Simulation summary

SrVO3F [Pnma, No. 62] | r2SCAN | mean atomic volume 14.0 Å³/atom
LaNi8 [R-3m, No. 166] | r2SCAN | mean atomic volume 13.3 Å³/atom
InGa2AlO6 [P-1, No. 2] | r2SCAN | mean atomic volume 11.0 Å³/atom
BiFeSiO5 [Cc] | r2SCANh | mean atomic volume 11.9 Å³/atom
GaTiO3 [P-31m] | r2SCAN+U | mean atomic volume 13.4 Å³/atom
black orthorhombic caesium lead iodide | r2SCAN+rVV10 | mean atomic volume 46.7 Å³/atom; vs lab value: volume 44.39 Å³/atom (293 K, diffraction)
MgBe3O4 [Cc] | r2SCAN | mean atomic volume 7.8 Å³/atom
BaTi2Se5 [P2_1/m, No. 11] | r2SCAN | mean atomic volume 25.7 Å³/atom
Zr6AlGe [P21/m] | r2SCAN | mean atomic volume 21.3 Å³/atom
BaGa3SbO5 [P-1, No. 2] | r2SCAN | mean atomic volume 15.9 Å³/atom
La2FeIrO6 [P2_1/c, No. 14] | r2SCAN+U | mean atomic volume 12.5 Å³/atom
Ag2NbO3 [C2/m] | r2SCAN | mean atomic volume 15.3 Å³/atom
GeSiSe4 [I222] | r2SCAN+rVV10 | mean atomic volume 28.5 Å³/atom
CrHfNSe2 [P-1, No. 2] | r2SCAN+rVV10 | mean atomic volume 17.2 Å³/atom
Lu2Fe3Ru [P63/mmc] | PBEsol | mean atomic volume 14.9 Å³/atom
CdAuS2 [P-1, No. 2] | r2SCAN | mean atomic volume 22.2 Å³/atom
boron bismuthide [C2/m, No. 12] | r2SCAN+rVV10 | mean atomic volume 21.8 Å³/atom
niobium(IV) oxide [P2_1/c, No. 14], non-spin-polarized | r2SCAN | mean atomic volume 11.7 Å³/atom; vs lab value: NbO2 (I41/a): volume 11.71 Å³/atom (diffraction)
wurtzite BeSe [P63mc] | r2SCAN+rVV10 | mean atomic volume 17.1 Å³/atom
Mo5N4 [Pmn21], no spin | r2SCAN | mean atomic volume 10.7 Å³/atom
Zr3TaMo2B2N4 [Amm2, No. 38] | r2SCAN | mean atomic volume 11.2 Å³/atom
Mn2Ga3Si2 [I4/mmm, No. 139] | r2SCAN | mean atomic volume 13.7 Å³/atom
Mg2HfCrC2N2 [P6_3/mmc, No. 194] | r2SCAN | mean atomic volume 10.7 Å³/atom
CoIn2 [Fddd, No. 70] | r2SCAN | mean atomic volume 18.5 Å³/atom; vs lab value: volume 18.46 Å³/atom (diffraction)
Nb3N2 [C2/m, No. 12] | PBEsol | mean atomic volume 12.1 Å³/atom
Y2TaS5 [Pnnm] | r2SCAN+rVV10 | mean atomic volume 19.9 Å³/atom
Cs2AgBi [Cmcm] | r2SCAN | mean atomic volume 44.5 Å³/atom
Cs5KAsI3 [Pmc21], no spin | r2SCAN | mean atomic volume 54.9 Å³/atom
alpha-copper divanadate | r2SCAN+U | mean atomic volume 12.8 Å³/atom; vs lab value: volume 12.67 Å³/atom (diffraction)
SrLaMnTaO6 [Pc, No. 7] | HSE06 | mean atomic volume 13.2 Å³/atom
Ca2La3Ge5 [P6_3/mmc, No. 194] | r2SCAN | mean atomic volume 29.0 Å³/atom
La2MnGa10 [I4/mmm] | PBEsol | mean atomic volume 18.9 Å³/atom